Simulation summary

Q: What does r2SCAN+rVV10 give for ClHgI3 (P1)?
A: The magnetic moment per atom is 0.00 Bohr magnetons per atom.

Task: estimate the DFT-r2SCAN result for K2O6SbTa (Fm-3m).
Answer: formation energy -2.35 eV per atom

Q: What does r2SCAN+rVV10 give for cadmium thiogallate (CdGa2S4)?
A: The volume is 22.4 Å³/atom.
Experimentally, it has a volume of 22.37 Å³/atom (diffraction).

Q: What does DFT-PBE give for the (0001) facet of KSbZn (P6_3/mmc)?
A: The γ_surf is 0.33 J/m^2.

Q: What does DFT-r2SCAN give for AuNa8O16Sc7 (C2/m)?
A: The formation energy is -2.78 eV per atom.

Task: estimate the DFT-r2SCAN result for beta-Li2O4S (P2_1/c).
Answer: magnetic moment per atom 0.00 Bohr magnetons per atom

Q: What does DFT-r2SCAN give for Cd8O32Rh15Tl (R-3m)?
A: The formation energy is -1.05 eV per atom.

Q: What does DFT-r2SCAN give for Au2Er (I4/mmm)?
A: The ρ is 15.37 g/cm³, the formation energy with respect to competing phases is -78 meV per atom and the electronic DOS g(EF) is 0.32 per eV per atom.

Q: What does r2SCAN, averaged at 300 K give for Br6Cd2Sr (C2/m)?
A: The direction-averaged hole mass is 2.49 mₑ.

Q: What does DFT-r2SCAN give for Pd13Zr7 (C2/m)?
A: The formation energy is -0.76 eV per atom.

Q: What does r2SCAN+rVV10 give for F7InPb (P-1)?
A: The me* is 0.53 mₑ.

Q: What does RPBE give for the (111) facet of fluorite-type CoSi2?
A: The RPBE-calculated hydrogen adsorption energy ΔE_H* is -0.38 eV, the RPBE-calculated nitrogen adsorption energy ΔE_N* is 0.75 eV and the DFT-RPBE ΔΔE_ads(H − N) is -1.13 eV.

Task: estimate the r2SCAN+rVV10 result for the (01-12) surface of Rb2BaTe2 (P-3m1).
Answer: γ_surf 0.28 J/m^2

Task: estimate the r2SCAN+U result for NaO6TeV (P-42_1m).
Answer: volume 11.7 Å³/atom

Q: What does r2SCAN+U, scaled to measurement give for KO8Sr5Ta (Immm) (ion: Mn4+)?
A: The Mn⁴⁺ R-line energy (r²SCAN+U) is 1.90 eV.

Task: estimate the DFT-r2SCAN result for BiO3Tl (R3c).
Answer: ρ 9.84 g/cm³, formation energy with respect to competing phases 28 meV per atom and cohesive energy 3.56 eV per atom

Task: estimate the r2SCAN+rVV10 result for the (010) facet of AcO4Ta (Cmc2_1).
Answer: γ_surf 0.90 J/m^2

Task: estimate the DFT-r2SCAN result for Co2InTb (Pmma).
Answer: ρ 8.95 g/cm³, formation energy with respect to competing phases 15 meV per atom and electronic DOS g(EF) 0.56 per eV per atom

Q: What does DFT-r2SCAN give for wurtzite MgTe?
A: The magnetic moment per atom is 0.00 Bohr magnetons per atom.

Q: What does r2SCAN+rVV10 give for tuite (Ca3O8P2)?
A: The formation energy is -3.19 eV per atom.
Experimentally, Ca3O8P2 (phase not stated) has a formation enthalpy of -3.2987 eV/atom (298 K).

Q: What does PET-MAD, by classical dynamics give for Rb2ZrF6 (Cmcm) (element: F, temperature: 800, vacancies: 0) (remark: an upper limit, from simulated cells that differ widely)?
A: The decimal logarithm of the perfect-crystal fluorine-ion conductivity at 800 K (universal-potential molecular dynamics, estimate or upper limit) is -0.92 S/cm.

Task: estimate the VASP (PBEsol with hybrid band edges) result for SnS, doped with 10^16.3 cm⁻³ Na, grown at 300 °C with anion share 1 (remark: in holes, at the solubility limit).
Answer: log10 of the maximum achievable doping in cm⁻³ 19.70

Task: estimate the r2SCAN+rVV10 result for AgInS4Zn2 (I-4).
Answer: magnetic moment per atom 0.00 Bohr magnetons per atom

Q: What does DFT-PBE give for the (111) facet of Au3Cu (Pm-3m)?
A: The work function Φ is 5.06 eV.